First-principles data

Within DFT (r2SCAN), monoclinic Ti$_2$SBr$_2$ (C2/m) is found to have a volume of 22.1 Å³ per atom.
orthorhombic Li$_2$TiO$_3$ (lithium metatitanate) (Cmc2$_1$) was studied in r2SCAN+U, where its volume equals 11.0 Å³ per atom. Measurements on Li2TiO3 (C2/c) find a volume of 8.86 Å³/atom (diffraction).
Within DFT (r2SCAN), SrHgF3 (I4/mmm) is found to have a volume of 18.3 Å³ per atom.
Within r2SCAN0, cubic CsSrF$_3$ (cesium strontium trifluoride) (Pm$\bar{3}$m) is found to have a volume of 21.4 Å³ per atom.
orthorhombic LaLi$_3$O (Cmcm) was studied in DFT (r2SCAN), where its volume equals 22.9 Å³ per atom.
BaAuP (P63/mmc) was studied in hybrid DFT (HSE06), where its volume equals 25.6 Å³ per atom.
Within DFT (PBE), orthorhombic AgMg$_2$ (Pnma) is found to have a volume of 19.9 Å³ per atom.
monoclinic AlIrSi (C2/m) was studied in DFT (r2SCAN), where its volume equals 14.9 Å³ per atom.
monoclinic VSc$_2$NaSe$_4$ (P2/m) was studied in r2SCAN+rVV10, where its volume equals 20.6 Å³ per atom.
Within DFT (r2SCAN), CuNi2O3 (P3121) is found to have a volume of 9.2 Å³ per atom.
Within r2SCAN0, cubic BeCl$_2$ (beryllium dichloride) (I$\bar{4}$3m) is found to have a volume of 73.3 Å³ per atom. When BeCl2 (Ibam) is measured, the volume is 22.58 Å³/atom (diffraction).
Within DFT (r2SCAN), tetragonal ZnCu$_2$Mn (P4/mmm) is found to have a volume of 12.9 Å³ per atom.
Cu2Sb-type ZnMnSb was studied in DFT (r2SCAN), where its volume equals 18.4 Å³ per atom.
Within DFT (r2SCAN), cubic Ti$_2$CdSe$_4$ (Fd$\bar{3}$m) is found to have a volume of 23.8 Å³ per atom.
Within r2SCAN+rVV10, tetragonal Ac$_2$EuO$_4$Cl (P4/mmm) is found to have a volume of 19.4 Å³ per atom.
rhombohedral Bi$_7$Sb (R3m) was studied in r2SCAN+D4, where its volume equals 35.5 Å³ per atom.